DFT results

Task: estimate the DFT (LDA) result for RhCo [Pm-3m].
Answer: net magnetization 1.46 μB per atom

Q: What does DFT (r2SCAN) give for ordered Si2.5Ge0.5N4 [Cc]?
A: The shortest center-to-vertex distance in the N coordination polyhedron is 1.715 Å and the distance from N to its farthest first-shell neighbor is 1.841 Å.

Task: estimate the DFT (PBE) result for ordered Al0.75Ga0.25As [P-43m].
Answer: electron effective mass 0.14 m₀

Task: estimate the DFT (PBEsol) result for ilmenite-type MnSnO3 (uniaxial [1-100] strain of +1.5%).
Answer: a 5.410 Å, c-axis lattice parameter 14.37 Å, D_calc 6.130 g cm⁻³, avg. NN distance rNN 2.061 Å, shortest center-to-vertex distance in the Sn coordination polyhedron 2.049 Å and distance from Sn to its farthest first-shell neighbor 2.141 Å
Experiment gives unstrained MnSnO3 (R-3) a = 5.359, c = 14.505 Å (diffraction).

Q: What does DFT (r2SCAN) give for L12 NbRu3 [Pm-3m] (-2.4% biaxial strain in the (001) plane)?
A: The softest optical mode frequency at q = 0 (negative if unstable) is 139.1 cm⁻¹.

Task: estimate the GW (G₀W₀@PBE) result for In2GaYN4 [Pm] (under uniaxial strain of +2% in the [001] direction, other dimensions fixed).
Answer: computed Eg^dir 1.103 eV

Task: estimate the DFT (PBEsol) result for Y2ScAlO6 [P-6m2].
Answer: softest optical mode frequency at q = 0 (negative if unstable) 101.7 cm⁻¹

Q: What does PET-OMat-S+D3(BJ) (machine-learned potential) give for ordered In0.5Ga0.5S [P63mc]?
A: The E_form is -0.63 eV atom⁻¹.